First-principles data

compound  symmetry  observed  method  V/N [Å³ per atom]
AuSe  C2/m  volume 23.02 Å³/atom (diffraction)  DFT-LDA  21.0
trigonal Se  P3$_{2}$21  volume 26.10 Å³/atom (diffraction)  r2SCAN+D4  27.5
CsInTe$_{2}$  C2/c  volume 42.56 Å³/atom (293 K, diffraction)  r²SCAN  44.5
SrO$_{2}$  I4/mmm  volume 13.76 Å³/atom (diffraction)  BEEF-vdW  14.8
AlCl3  C2/m  volume 22.09 Å³/atom (diffraction)  r2SCAN-L  22.8
calcite CaCO$_{3}$  R$\bar{3}$c  volume 12.24 Å³/atom (diffraction)  PBEsol, at 300 K with vibrations, on the crystal relaxed again in that  12.3
TlHgCl$_{3}$  Pnma  -  r2SCANh  28.6
KAg$_{2}$SbS$_{3}$  P$\bar{1}$  volume 24.70 Å³/atom (293 K, diffraction)  SCAN  24.8
CsTi3Bi5  P6/mmm  -  PBE+D3  29.3
L21 Pd$_{2}$HfIn  -  -  vdW-DF3-opt2  17.5
half-Heusler HoNiSb  -  volume 20.74 Å³/atom (diffraction)  rVV10  21.6
Cr$_{2}$N  P$\bar{3}$1m  volume 9.97 Å³/atom (diffraction)  RPBE  10.1
ZrGeTe$_{4}$  Cmc2$_{1}$  volume 29.04 Å³/atom (150 K, diffraction)  HSE  31.7
xenotime YPO$_{4}$  -  volume 11.94 Å³/atom (diffraction)  GGA-PBE  12.3
Laves phase CsBi2  Fd-3m  -  optB86b-vdW  37.8
K2Cd(CN)4  Fd-3m  volume 24.06 Å³/atom (diffraction)  optB88-vdW  23.8